Calculations on ScFe<sub>5</sub>Sn<sub>2</sub>C<sub>2</sub> in I4/mmm with PET-OMat-S (machine-learned potential) (remark: not the ground state) yield a VRH shear modulus G of 62.75 GPa, a Hill-averaged Young's modulus of 147.2 GPa, an elastic stiffness c11 of 236.1 GPa, an elastic stiffness c12 of 39.47 GPa, an elastic stiffness c13 of -14.49 GPa and an elastic stiffness c33 of 194.4 GPa.
Calculations on TiVGe<sub>2</sub> in R-3m with PET-MAD-S 1.6 (machine-learned potential) yield a lowest Γ-point phonon frequency excluding acoustic modes (imaginary reported as negative) of 203.2 cm⁻¹.
Calculations on Nb<sub>3</sub>Mn<sub>8</sub>Al in P3m1 with PBE yield a net magnetization of 0.00 μ_B/atom.
Calculations on CoPtB in Ima2 (lattice fixed to that of CoNiB) with PBEsol yield a DOS near E<sub>F</sub> (about ±0.2 eV) of 0.665 states/eV per atom.
With PBE+D3(BJ), we obtain for CuHgS<sub>2</sub> in P-6m2 (remark: doubtful) a DOS near E<sub>F</sub> (about ±0.4 eV) of 0.276 states/eV per atom.
Calculations on a freestanding sheet of BiSbSe<sub>3</sub> (+1% in-plane biaxial strain) with PBE yield a valence band maximum below the vacuum level of 5.75 eV.
Calculations on B<sub>2</sub>NAs in P3m1 with SevenNet-l3i5 (machine-learned potential) (remark: doubtful: it relaxed to a cell whose proportions differ from the given one's by over 8%) yield a volume per atom of 9.2 Å³/atom.
Calculations on CuSbI<sub>4</sub> in P2/m with LDA (remark: doubtful) yield a hole eff. mass (directional harmonic avg.) of 0.989 mₑ.
Calculations on cubic perovskite SrTiO<sub>3</sub> with PBEsol yield a bulk modulus B of 185 GPa. Experiment gives SrTiO3 (Pm-3m) a bulk modulus of 174 GPa.
With PBEsol, we obtain for CaMg<sub>2</sub>Sb<sub>2</sub> in P-3m1 (lattice fixed to that of CaMg<sub>2</sub>Bi<sub>2</sub>) a bulk modulus B of 34 GPa.
With PBEsol, we obtain for NiZnSn<sub>2</sub> in P-3m1 (biaxially strained by -1% in the (11-20) plane) a cell parameter a of 4.143 Å, a lattice constant c of 4.928 Å, a calculated density of 8.117 g cm⁻³, an average nearest-neighbour interatomic distance of 2.537 Å, a smallest first-neighbour distance of zinc of 2.464 Å and a longest Zn–neighbour distance in the first coordination sphere of 2.799 Å.
With PET-OMAD-S (machine-learned potential), we obtain for Co<sub>9</sub>S<sub>8</sub> in Fm-3m (biaxially strained by -2% in the (001) plane) a volume per atom of 12.9 Å³/atom. Experimentally, unstrained Co9S8 (Fm-3m) has a volume of 14.39 Å³/atom (diffraction).